Within WC, CoN [F-43m] (at 12 GPa) is found to have a near-Fermi-level density of states (DOS, window half-width ≈ 0.2 eV) of 0.689 states/eV per atom and a ⟨v_F⟩ of 5.123 10⁵ m/s.

Ga2AlAsSb2 [P3m1] (on the lattice of Ga2AlPSb2) was studied in LAK (remark: doubtful: the gap is so narrow that the bands may be crossed or inverted), where its calculated min. direct gap equals 0.021 eV.

orthorhombic iron disulfide (+1.5% biaxial strain in the (001) plane) was studied in r²SCAN (remark: without LO-TO splitting), where its highest Γ-point phonon frequency equals 437 cm⁻¹. In the lab, unstrained FeS2 (Pnnm) shows a highest zone-centre phonon of 455 cm⁻¹ (Raman scattering).

Ti4Sc4SiGe3 [No. 107] was studied in PET-OMat-S (machine-learned potential), where its formation energy per atom equals -0.7 eV per atom.

TaRuVO6 [No. 102] was studied in HSE06 (remark: doubtful), where its magnetic moment equals 0.0 Bohr magnetons per atom.

SrRuCdH6 [Cm] was studied in PBEsol (remark: doubtful: it relaxed to a cell whose proportions differ from the given one's by over 8%), where its formation energy per atom equals -0.3 eV per atom.

Ga2ZrLuLa [No. 119] (at 8 GPa) was studied in r2SCAN-L, where its cell volume per atom equals 23 A^3/atom.

Within r²SCAN, NiIn2SnBi [P3m1] is found to have a lowest optical phonon frequency at Γ (imaginary shown as negative) of 53.61 cm⁻¹.

potassium calcium bromide [No. 63] (-2.25% biaxial strain in the (001) plane, other dimensions held) was studied in PBEsol (remark: without LO-TO splitting), where its highest Γ-point phonon frequency equals 225 cm⁻¹.

K5AuO2S [P4/mmm] was studied in PBEsol, where its static dielectric constant ε_0 equals 11.

Within PBEsol, YLaMg [No. 63] is found to have a bulk modulus K of 37 GPa.

HgZnCuBS4 [No. 82] was studied in vdW-DF-cx+U, where its cell volume per atom equals 17 A^3/atom.

ZnPt2TiLa [No. 119] (+0.75% biaxial strain in the (100) plane) was studied in HSE06, where its calculated E_g equals 0.0 eV.

IrTi3Zr2 [No. 166] was studied in LDA (remark: doubtful: it includes the strain energy of another functional's geometry), where its formation energy per atom equals -0.4 eV per atom.

Within PBEsol, BaCaGeS4 [P21/m] is found to have a one-third of the trace of the high-frequency dielectric tensor of 5.406 and a n_avg (long-wavelength limit, mean over directions) of 2.325.

Sr2SnO4 [P21/m] (at 4 GPa) was studied in PBEsol, where its calculated min. direct gap equals 2.608 eV. Experimentally, Sr2SnO4 (Cmce) at ambient pressure has an optical gap of 4.6 eV (roughly, at an unstated temperature, by optical absorption).

Within PBEsol, BiGaK2O4 [No. 10] is found to have a directionally averaged hole effective mass (harmonic mean) of 1.009 mₑ, a Hill shear modulus of 40.96 GPa, a VRH Young's modulus of 106.7 GPa, a polycrystalline Poisson's ratio ν (Hill average) of 0.302 and a polycrystalline longitudinal sound velocity of 4.935 km s⁻¹.

Ni5Ag [No. 47] was studied in BEEF-vdW, where its magnetic moment equals 0.5 Bohr magnetons per atom.

Within PBEsol, Ag2CaBaAsP [No. 12] is found to have a v_t (polycrystal) of 2.442 km s⁻¹ and an elastic-constant Debye temperature T_D of 283.2 K.

Within HSE06, GaZr4C2S [No. 187] is found to have a calculated E_g of 0.0 eV.

Ga3P2As [No. 156] (+1.5% biaxial strain in the (0001) plane) was studied in r²SCAN, where its cell length a equals 3.963 Å, its c equals 9.502 Å, its volumetric mass density equals 4.447 g cm⁻³, its mean distance to the closest neighbouring atom equals 2.382 Å, its minimum distance from As to its nearest neighbors equals 2.436 Å and its longest As–neighbour distance in the first coordination sphere equals 2.451 Å.

Within HSE06, L12 Pt3Hf [No. 221] is found to have a near-Fermi-level density of states (DOS, window half-width ≈ 0.4 eV) of 0.063 states/eV per atom and a highest Γ-point phonon frequency of the simulation cell of 180.7 cm⁻¹.

Within PBEsol, Pt5Mn [No. 65] (+2% biaxial strain in the (010) plane, other dimensions held) (remark: without LO-TO splitting) is found to have a highest Γ-point phonon frequency of 202 cm⁻¹.

Within r²SCAN, Sc2S2Te [No. 71] (+4.5% biaxial strain in the (100) plane) is found to have an E_strain of 35.50 meV atom⁻¹ and a direction-averaged in-plane stress σ_ip (positive for tension) of 4.599 GPa.

Within MACE-MPA-0 (machine-learned potential), Hf3V3C2N4 [P3m1] is found to have an elastic tensor component C44 of 136.6 GPa, a polycrystalline Poisson's ratio ν (Hill average) of 0.277, a polycrystalline longitudinal sound velocity of 6.454 km s⁻¹, a v_t (polycrystal) of 3.584 km s⁻¹ and an elastic-constant Debye temperature T_D of 544.0 K.

Sr2SSe [No. 160] was studied in r²SCAN, where its cell volume per atom equals 29 A^3/atom.

Within r²SCAN, YGeNO2 [No. 74] is found to have a formation energy per atom of -2.0 eV per atom.

SnSiGe2 [No. 160] (at 2 GPa) was studied in HSE12, where its calculated E_g equals 0.6 eV.

Within HSE06, β-cristobalite silica [No. 122] (+4.5% shear strain between [110] and [001]) is found to have a lowest optical phonon frequency at Γ (imaginary shown as negative) of 99.37 cm⁻¹.

Within PBEsol, Ni6HfAl [P-6m2] (remark: without LO-TO splitting) is found to have a highest Γ-point phonon frequency of 309 cm⁻¹.

Within r2SCAN+rVV10, AlGa2In2Sb5 [No. 119] is found to have a cell volume per atom of 31 A^3/atom.

Within RPA@r2SCAN, Co2NbB2 [No. 139] is found to have a formation energy per atom of -0.5 eV per atom.